{"compound": "ordered Ta0.6Nb0.4C", "space_group": "C2/m, #12", "system": "+1% uniaxial strain parallel to [010]", "method": "PET-OMAD-S (machine-learned potential)", "volume [Å³ per atom]": 11}
{"compound": "ordered CdS0.25Se0.25Te0.5", "space_group": "P3m1, #156", "method": "r²SCAN", "volume [Å³ per atom]": 31}
{"compound": "In4P3As", "space_group": "Amm2", "method": "GFN1-xTB (tight binding)", "volume [Å³ per atom]": 27}
{"compound": "Co9NbTa2", "space_group": "P4/mmm, #123", "system": "-0.75% uniaxial strain parallel to [110]", "method": "SevenNet-0 (machine-learned potential)", "volume [Å³ per atom]": 12}
{"compound": "Sb2SrZn2", "space_group": "P-3m1, #164", "system": "at 8 GPa", "method": "PET-MAD-S 1.6 (machine-learned potential)", "volume [Å³ per atom]": 24, "experimental value": "Sb2SrZn2 (P-3m1) at ambient pressure: volume = 27.06 Å³/atom (diffraction)"}
{"compound": "beta-quartz O2Si", "system": "+3% (10-10) biaxial strain", "method": "MACE-MPA-0 (machine-learned potential)", "volume [Å³ per atom]": 14, "experimental value": "unstrained O2Si (P6222): volume = 13.23 Å³/atom (diffraction)"}
{"compound": "InO3Sc", "space_group": "R3c, #161", "method": "PBEsol", "volume [Å³ per atom]": 12}
{"compound": "L10 CoPt", "method": "LDA", "volume [Å³ per atom]": 13, "experimental value": "volume = 13.34 Å³/atom (diffraction)"}
{"compound": "AlW", "space_group": "R-3m, #166", "method": "EAM (force field)", "remark": "doubtful: it relaxed to a cell whose proportions differ from the given one's by over 8%", "volume [Å³ per atom]": 17}
{"compound": "N3Nb2Ta", "space_group": "P-6m2, #187", "method": "PET-OMat-S (machine-learned potential)", "volume [Å³ per atom]": 11}
{"compound": "3R-MoS2", "method": "PBE+D3(BJ)", "volume [Å³ per atom]": 17, "experimental value": "volume = 17.73 Å³/atom (diffraction)"}
{"compound": "NiAs-type NiBi", "space_group": "P63/mmc", "system": "+0.8% biaxial strain in the (11-20) plane", "method": "MACE-MPA-0 (machine-learned potential)", "volume [Å³ per atom]": 20}
{"compound": "AlN", "method": "PET-MAD-S 1.6 (machine-learned potential)", "volume [Å³ per atom]": 10, "experimental value": "volume = 10.43 Å³/atom (diffraction)"}
{"compound": "Co3FeMnNi3", "space_group": "P4mm, #99", "method": "MEAM (force field)", "volume [Å³ per atom]": 11}
{"compound": "S2Zr", "space_group": "Pca2_1, #29", "method": "PET-MAD-S 1.6 (machine-learned potential)", "volume [Å³ per atom]": 20}
{"compound": "wurtzite GaP", "method": "PBE+D3", "volume [Å³ per atom]": 21, "experimental value": "GaP (F-43m): volume = 20.24 Å³/atom (diffraction)"}
{"compound": "O9Pb3Ti2Zr", "space_group": "Cmm2, #35", "system": "+3.6% uniaxial strain parallel to [010]", "method": "PBE", "volume [Å³ per atom]": 14}
{"compound": "GeO5Y2", "space_group": "C2/c, #15", "system": "-1.2% (100) biaxial strain", "method": "PET-OMat-S (machine-learned potential)", "volume [Å³ per atom]": 14, "experimental value": "unstrained GeO5Y2 (C2/c): volume = 14.09 Å³/atom (300 K, diffraction)"}
{"compound": "FeNi6Pt", "space_group": "P4/mmm, #123", "method": "PBEsol", "volume [Å³ per atom]": 11}
{"compound": "Pb2HfZrO6", "space_group": "P4mm", "system": "-0.8% biaxial strain in the (110) plane", "method": "SevenNet-l3i5+D3(BJ) (machine-learned potential)", "volume [Å³ per atom]": 14}
{"compound": "MnFe2Ga3O9", "space_group": "Cmcm", "method": "PBE+U", "volume [Å³ per atom]": 11}
{"compound": "ordered Cs0.5Rb0.5BaI3", "space_group": "P4/mmm, #123", "system": "at 2 GPa", "method": "PET-MAD-S 1.6 (machine-learned potential)", "volume [Å³ per atom]": 53}
{"compound": "ordered Si0.125Ge0.875", "space_group": "P3m1, #156", "method": "PET-MAD-S 1.6 (machine-learned potential)", "volume [Å³ per atom]": 23}
{"compound": "Al5GaN6", "space_group": "P3m1, #156", "method": "SevenNet-l3i5 (machine-learned potential)", "volume [Å³ per atom]": 11}
{"compound": "ordered Mg0.75Hg0.25O", "space_group": "Cm, #8", "method": "PBEsol", "volume [Å³ per atom]": 13}
{"compound": "Tl3ClBr2", "space_group": "P-6m2", "method": "PET-MAD-S 1.6 (machine-learned potential)", "volume [Å³ per atom]": 36}
{"compound": "Co6Ge6Zr", "space_group": "P6/mmm, #191", "method": "PBE", "volume [Å³ per atom]": 13, "experimental value": "volume = 13.32 Å³/atom (diffraction)"}
{"compound": "delafossite CuInO2", "system": "+0.5% (10-10) biaxial strain", "method": "PET-OMat-S (machine-learned potential)", "volume [Å³ per atom]": 14, "experimental value": "unstrained CuInO2 (R-3m): volume = 13.60 Å³/atom (diffraction)"}
{"compound": "Ba2ZrPbO6", "space_group": "Fm-3m", "system": "-3% biaxial strain in the (001) plane", "method": "PET-OMat-S (machine-learned potential)", "volume [Å³ per atom]": 15}
{"compound": "CdPbS2", "space_group": "R3m, #160", "system": "at 6 GPa", "method": "PBE", "volume [Å³ per atom]": 27}
{"compound": "rock-salt PbSe", "space_group": "Fm-3m, #225", "method": "PBEsol", "volume [Å³ per atom]": 28, "experimental value": "volume = 28.45 Å³/atom (120 K, diffraction)"}
{"compound": "Ge2N4Si", "space_group": "I-42d, #122", "method": "LDA", "volume [Å³ per atom]": 10}